Calculated properties

Cs₃SO₄H (P4̄3m), on the lattice of Cs3SO4F; HSE06; calculated smallest direct gap 4.114 eV
NaBiTe₂ (R3m), on the lattice of InBiTe2; RS-DDH+SOC; calculated smallest direct gap 0.909 eV
Zn₃Zr₂TiN₆ (C2/m); r2SCAN; calculated smallest direct gap 1.627 eV
BaMoO₄ (barium molybdate) (I4₁/a), on the lattice of PbMoO4; r2SCAN+SOC; calculated smallest direct gap 4.502 eV; vs measured: BaMoO4 (I41/a): optical gap 4.43 eV (at an unstated temperature, by optical absorption, on a single crystal)
Ba₂TiSnO₆ (Fm3̄m); BLYP; calculated smallest direct gap 2.152 eV
Al3NPAs (Imm2), -1% uniaxial strain along [010]; r2SCAN0; calculated smallest direct gap 2.056 eV
InGa₆P₄Sb₃ (Cm), on the lattice of InGa6As4Sb3; r2SCAN (remark: doubtful: the gap is so narrow that the bands may be crossed or inverted); calculated smallest direct gap 0.021 eV
ZnHfN₂ (P3m1), at 20 GPa; B1WC; calculated smallest direct gap 4.135 eV
Hf2ZrTiO8 (Cmm2); LDA; calculated smallest direct gap 2.518 eV
Be₃ZnSeTe₃ (Pm), +2% biaxial strain in the (100) plane, other dimensions held; HSE06; calculated smallest direct gap 2.363 eV; energy relative to the unstrained cell 8.172 meV/atom; mean in-plane stress, positive in tension 2.773 GPa
wurtzite ZnO (P63mc); WC; calculated smallest direct gap 0.683 eV; vs measured: band gap 3.2 eV (wurtzite)
Rb₂ZrBr₆ (Fm3̄m); RS-DDH; calculated smallest direct gap 5.032 eV
ordered Mg₀.₅Zn₀.₅BeS₂ (P4̄2m); PBEsol; calculated smallest direct gap 3.054 eV
Ag₂PbCl₄ (C2/m); HSE06; calculated smallest direct gap 4.060 eV
t-hafnia, +3% uniaxial strain along [001]; HSE06; calculated smallest direct gap 6.474 eV; energy relative to the unstrained cell 8.122 meV/atom; uniaxial stress, positive in tension 7.951 GPa; vs measured: unstrained HfO2 (monoclinic, P21/c): smallest direct gap 5.61 eV (powder, 300 K, diffuse reflectance)
LiGaSSe (I2₁2₁2₁), -2% biaxial strain in the (010) plane; r2SCANh; calculated smallest direct gap 3.850 eV; energy relative to the unstrained cell 3.885 meV/atom; mean in-plane stress, positive in tension -1.485 GPa